rhombohedral AsBGaSb [R3m, No. 160] (biaxially strained by +1.6% in the (0001) plane) was studied in MACE-MPA-0 (machine-learned potential), where its mean atomic volume equals 21.4 A^3/atom.
fcc strontium was studied in DFT (PBEsol), where its bulk elastic modulus equals 13 GPa. Experiment gives Sr (Fm-3m) a bulk modulus of 11.61 GPa (fcc, 298 K, annealed).
Na3As-type lithium phosphide (biaxially strained by -2% in the (0001) plane) was studied in PET-OMat-S (machine-learned potential), where its mean atomic volume equals 14.0 A^3/atom. As measured, unstrained Li3P (P63/mmc) has a volume of 14.63 Å³/atom (167 K, diffraction).
Within DFT (PBEsol), cubic ordered Ta0.25Nb0.75RuSb [P-43m, No. 215] (remark: doubtful) is found to have a total (electronic + ionic) dielectric constant of 35.6.